First-principles data

Calculations on VTa3S10 (space group Pm) with DFT (PBEsol) yield a computed band gap of 0.50 eV. Calculations on Fe5Co4Ni (space group P4/mmm) (-0.5% biaxial strain in the (001) plane) with EAM (force field) yield an energy relative to the unstrained cell of 0.200 meV/atom and a mean in-plane stress, positive in tension of -0.554 GPa. As measured, TlBr (Pm-3m) has a smallest direct gap of 3.05 eV (optical). Calculations on CsCl-type thallium bromide with HSE06@PBE yield a computed smallest direct gap of 2.267 eV. With DFT (PBE), we obtain for Au2PtPd (space group P-6m2) a formation energy of 0.00 eV per atom.